Computed values

1. calcium indate (CaIn₂O₄) [Fd3̄m]: TASK computed band gap 3.90 eV; vs observed: CaIn2O4 (Pnma): band gap = 3.2 eV (powder, approximate, RuO2-loaded photocatalyst)
2. hexagonal cadmium telluride, [0001] axis strained uniaxially by -0.5%: HSE06 computed band gap 1.56 eV; vs observed: CdTe (P63mc): band gap = 1.47 eV (film, UV-Vis absorption)
3. BaAuP [I41md]: PBEsol (remark: doubtful: the gap is so narrow that the bands may be crossed or inverted) computed band gap 0.03 eV
4. AuHg₂InTe₄ [I4̄2m]: HSE06 computed band gap 0.00 eV
5. HfPt₂Ag [I4/mmm]: HSE06 computed band gap 0.00 eV
6. SrPtO₃ [Imma], +1% equibiaxial strain in (100): HSE06 computed band gap 1.44 eV
7. Ag₂HgGeS₂Se₂ [Fmm2]: HSE12s computed band gap 0.94 eV
8. HfSnPtS₆ [P312]: r²SCANh computed band gap 2.20 eV
9. TaIrSi [F-43m]: B3PW91 computed band gap 1.92 eV
10. Ca₄Bi₂O [I4/mmm]: HSEsol computed band gap 1.38 eV
11. KMgBiCl₆ [P312]: HSE06 computed band gap 4.94 eV
12. ZrO2 [P42/nmc], +2% biaxial strain in the (100) plane: HSE06 computed band gap 5.67 eV; vs observed: unstrained ZrO2 (tetragonal, P42/nmc): band gap = 5.8 eV
13. Zr₂TiCu₂In₃ [Amm2]: HSE03 computed band gap 0.00 eV
14. zinc-blende Si₀.₅Ge₀.₅ [F4̄3m]: HSE03 computed band gap 0.97 eV; vs observed: Si0.5Ge0.5 (alloy, amorphous): optical gap = 1.45 eV (film, hydrogenated a-Si,Ge:H, about 50 at.% Ge, glow discharge, Tauc plot)
15. δ′-niobium nitride: HISS computed band gap 0.00 eV; vs observed: NbN (Fm-3m): band gap = 0 eV (a metal, no gap)
16. CsRbGeBr₄ [I4mm], (110)-plane biaxial strain: +2%, cell clamped out of plane: GW (G0W0@r²SCAN) computed band gap 2.39 eV
17. Hf2ZrSe3Te3 [P31m]: HSE06+D3(BJ) (remark: doubtful) computed band gap 0.26 eV
18. YAgTe₂ [Pmm2]: LDA computed band gap 0.00 eV
19. VRu₂Zn [Fm3̄m], pressurized to 10 GPa: HSE06 computed band gap 0.00 eV
20. Rh₃NiGa₂ [P3̄m1], shear strain of +1.5% between the [0001] and [112̄0] directions: PBEsol computed band gap 0.00 eV
21. Pb₄CdTe₅ [I4/mmm]: r²SCAN+rVV10 computed band gap 0.49 eV
22. zinc telluride (ZnTe) [P6₄22], +2.25% uniaxial deformation along [0001], cell otherwise fixed: HSE06 computed band gap 1.30 eV; vs observed: unstrained ZnTe (cubic, F-43m): band gap = 2.25 eV (300 K)
23. Mg₂CdHgSe₄ [Pm]: LDA computed band gap 0.71 eV
24. Al₃NPAs [Imm2], [010] axis strained uniaxially by +0.5%: HSE06 computed band gap 1.22 eV